Simulation summary

Q: What does DFT-PBEsol give for a (110)-oriented surface of GeRu in Pm-3m (8.5 Å thick layer)?
A: The calculated band gap is 0.00 eV.
Experimentally, bulk GeRu (B20 cubic, P213) has a band gap of 0.15 eV (ceramic, electrical resistivity).

Q: What does HSE06@PBE give for OZn in P4_2/mnm?
A: The calculated band gap is 2.60 eV.
Experimentally, OZn (phase not stated) has a band gap of 3.37 eV (bulk literature value).

Task: estimate the DFT-PBE result for Cu2MgSe4Sn in C2/m.
Answer: calculated band gap 0.00 eV

Q: What does BLYP give for a (010)-oriented surface of Si4TiV in Amm2 (7.0 Å thick layer)?
A: The calculated band gap is 0.00 eV.